Computed values

tetragonal Zn4IrCu (#139) was studied in r²SCAN, where its V/N equals 16.3 Å^3/atom.
triclinic NaGaGeSeS3 (#1) was studied in GGA-PBEsol, where its V/N equals 24.7 Å^3/atom.
tetragonal Na2RuClBr5 (#107) was studied in r²SCAN, where its V/N equals 31.3 Å^3/atom.
KNaCdTe2 (I-4m2) was studied in vdW-DF3-opt1, where its V/N equals 32.4 Å^3/atom.
Within r²SCAN+D3(BJ), orthorhombic TiS3 (titanium trisulfide) (#63) (under biaxial strain of -0.75% in the (010) plane) is found to have a V/N of 18.5 Å^3/atom. In experiments on unstrained TiS3 (P21/m), the volume is 18.12 Å³/atom (293 K, diffraction).
Within r²SCAN, orthorhombic Pd2InHf (#65) is found to have a V/N of 18.1 Å^3/atom.
α-beryllium sulfate was studied in PET-MAD-S 1.6 (machine-learned potential), where its V/N equals 11.6 Å^3/atom. In the lab, it shows a volume of 11.59 Å³/atom (diffraction).
Within GGA-PBEsol, monoclinic Sb2SO6 (#15) (under biaxial strain of -2.25% in the (010) plane) is found to have a V/N of 13.1 Å^3/atom.